Simulation summary

| Compound | Space group | Functional | Atomic volume [Å³/atom] | experiment |
|---|---|---|---|---|
| Ni9Ge2Si | P-3m1 | r²SCAN | 10.9 | - |
| Ta2Cr3Ge | P63/mmc | r²SCAN | 13.9 | - |
| SrCaMn2O6 | P21/m | r²SCAN | 10.6 | - |
| CsK3Ge9 | I4mm | r2SCANh | 32.1 | - |
| V2B3 | Cmcm | r²SCAN | 8.2 | volume 8.41 Å³/atom (diffraction) |
| Sc3InO | Pm-3m | r²SCAN | 17.4 | - |
| Ti2GaN | P4/nmm | r²SCAN | 13.0 | - |
| ZrCo2Si2 | I4/mmm | r²SCAN | 13.3 | - |
| V2SiO4 | Cmmm | r²SCAN | 10.4 | - |
| YBiHf2O8 | P2 | r²SCAN | 13.0 | - |
| Sc2InSbTe2 | P-4m2 | GGA-PBEsol | 24.1 | - |
| TiVW2 | Fm-3m | r²SCAN | 15.1 | - |